Computed values

1. Cs3Eu4AgMo8O32 (space group C2): r2SCAN (remark: the magnetic order is undecided) largest atomic magnetic moment 5.95 Bohr magnetons, μ_0M_s 0.35 T, E(lowest non-FM order) − E(FM) 0.0 meV per magnetic atom
2. CePd2As2 (space group I4/mmm): r2SCAN atomic volume 19.2 Å3/atom
3. TiNb5C5 (space group C2/m): r2SCAN formation enthalpy -0.72 eV/atom
4. LaGeBO5 (space group P3_1): r2SCAN+rVV10 atomic volume 12.1 Å3/atom [experimental value: volume 12.23 Å³/atom (diffraction)]
5. HoTaO4 (space group P2/c): r2SCAN+rVV10 formation enthalpy -3.64 eV/atom
6. V2Fe3Ge (space group P6_3/mmc): r2SCAN atomic volume 12.9 Å3/atom
7. CsTaWO6 (space group Imma): r2SCAN+rVV10 atomic volume 15.5 Å3/atom
8. Cs2TeO4 (space group Pnma): r2SCAN+rVV10 bulk modulus 25 GPa
9. VCr2C2 (space group Cmcm): r2SCAN+rVV10 density 6.24 g cm⁻³, energy relative to the most stable decomposition products 82 meV/atom, E_coh 5.76 eV/atom, DOS at the Fermi level 0.61 per eV per atom
10. Y3Zr4N8 (space group C2/m): r2SCAN bulk modulus 195 GPa
11. VPt8(3 0 1) surface (space group I4/mmm): the study of adsorption in BEEF-vdW (on RPBE's structures) BEEF-vdW ensemble spread of the H* binding energy 0.07 eV, BEEF-vdW ensemble spread of the S* binding energy 0.17 eV, spread of the difference between the H* and S* binding energies across the BEEF-vdW ensemble 0.15 eV
12. rock-salt ZnO (space group Fm-3m), interstitial Be: the study of a defect (r2SCAN, against HSE06's band edges) defect formation energy at mid-gap under the most favorable growth conditions 1.25 eV, energy to form the interstitial from its elemental reservoir at a mid-gap Fermi level -2.07 eV
13. Rb2SbBr5(1 0 2) surface (space group Pnma): r2SCAN+rVV10 surface energy γ 0.18 J/m^2
14. InTa3O9 (space group P2_1/m): r2SCAN bulk modulus 127 GPa
15. SrInReO6 (space group P-31c), (2-1-12) surface: r2SCAN surface energy γ 0.81 J/m^2
16. Al3Se2S2 (space group C2/m): r2SCAN+rVV10, with faces that a learned potential relaxed and DFT didn't nanoparticle formation energy ΔEf at a size of 5 nm, using slab models relaxed only with a machine-learned interatomic potential -0.884 eV/atom
17. Hf15SnO32 (space group P1): r2SCAN bulk modulus 204 GPa
18. Nd3ErO6 (space group R-3): r2SCAN density 7.01 g cm⁻³, energy relative to the most stable decomposition products -5 meV/atom
19. Ti6Ge5 (space group Ibam): r2SCAN mean energy for a set of vacant lattice sites 1.48 eV
20. zinc-blende InAs (space group F-43m): r2SCANh computed bandgap energy 0.53 eV [experimental value: band gap 0.35 eV (zincblende, 300 K)]
21. ScWO4 (space group P-1): HSE06 computed bandgap energy 2.03 eV
22. chalcopyrite-type ZnSnP2: r2SCAN+rVV10 atomic volume 22.4 Å3/atom
23. LiYI4 (space group P2/m): r2SCAN magnetic moment per atom 0.00 μ_B/atom
24. OsSbTe (space group P2_1/c): r2SCAN formation enthalpy -0.14 eV/atom